In<sub>2</sub>PSb in R-3m by r²SCAN => elastic Debye temperature 232.3 K
YScGaN3 in P3m1 by GGA-PBEsol => elastic Debye temperature 548.4 K
Pt by r²SCAN => elastic Debye temperature 206.0 K; vs experiment: Debye temperature 230 K (approximate value)
WIr<sub>2</sub>Cu in P4/mmm by r²SCAN => elastic Debye temperature 368.7 K
MoSi2-type Hf<sub>2</sub>Cu in I4/mmm by GGA-PBEsol => elastic Debye temperature 275.1 K
NiAs-type ScTe in P63/mmc by GGA-PBEsol => elastic Debye temperature 287.4 K
Ru<sub>2</sub>Ir in P-3m1 by GGA-PBEsol => elastic Debye temperature 533.6 K
NiAgRu<sub>2</sub> in P4/mmm by GGA-PBEsol => elastic Debye temperature 388.0 K
TiNbCN in P3m1 by GGA-PBEsol => elastic Debye temperature 643.8 K
WMoC in P3m1 by r²SCAN => elastic Debye temperature 504.6 K
TiTaCN in P4/mmm by r²SCAN => elastic Debye temperature 680.0 K
SiSe<sub>2</sub> in P4<sub>1</sub>2<sub>1</sub>2 by GGA-PBEsol => elastic Debye temperature 225.3 K
SnSiO<sub>4</sub> in I4<sub>1</sub>md by PET-OMAD-S (machine-learned potential) => elastic Debye temperature 630.1 K
PdTi in P4/mmm by GGA-PBEsol => elastic Debye temperature 377.3 K
TaAs<sub>2</sub> in I4/mmm by GGA-PBEsol => elastic Debye temperature 371.6 K
MgCaO<sub>2</sub> in R-3m by GGA-PBEsol => elastic Debye temperature 728.9 K
Na<sub>4</sub>Br<sub>3</sub>F in Pm-3m by GGA-PBE => elastic Debye temperature 235.6 K
PdBi in P6<sub>3</sub>/mmc by GGA-PBEsol => elastic Debye temperature 177.8 K; vs experiment: PdBi (monoclinic, P21): Debye temperature 176 K (single crystal, calorimetric, specific heat)
hcp Zr by GGA-PBEsol => elastic Debye temperature 254.9 K; vs experiment: Debye temperature 291 K (compiled low-temperature limit)
ZrTaB<sub>2</sub> in P4/mmm by GGA-PBEsol => elastic Debye temperature 527.0 K
GaSb, -0.75% biaxial strain parallel to (110) by GGA-PBEsol => elastic Debye temperature 256.4 K; vs experiment: unstrained GaSb (zincblende, F-43m): Debye temperature 270 K (80 K, calorimetric, specific heat)
LiBiSe2 in R-3m by GGA-PBEsol => elastic Debye temperature 224.0 K
KScTe<sub>2</sub> in R-3m by LAK => elastic Debye temperature 232.8 K
InGaN<sub>2</sub> in P-4m2, +1.2% uniaxial deformation along [001] by GGA-PBEsol => elastic Debye temperature 466.6 K
Al<sub>3</sub>Ag in P4/mmm by r²SCAN => elastic Debye temperature 411.4 K
Rb<sub>3</sub>AgBr<sub>4</sub> in Pm-3m by PET-OMAD-S (machine-learned potential) => elastic Debye temperature 146.3 K
CaPd in Pm-3m, in the CaCd lattice by GGA-PBE => elastic Debye temperature 172.1 K
KNa<sub>3</sub>Cl<sub>4</sub> in Pm-3m by PET-OMAD-S (machine-learned potential) => elastic Debye temperature 284.0 K
M'-YTaO<sub>4</sub> in P2/c by GGA-PBEsol => elastic Debye temperature 451.8 K
GaAl<sub>2</sub>P<sub>2</sub>Sb in I-4m2 by GGA-PBEsol => elastic Debye temperature 379.6 K
SiGe in Imm2 by GGA-PBEsol => elastic Debye temperature 387.3 K
NbMoN in P3m1 by r²SCAN => elastic Debye temperature 444.0 K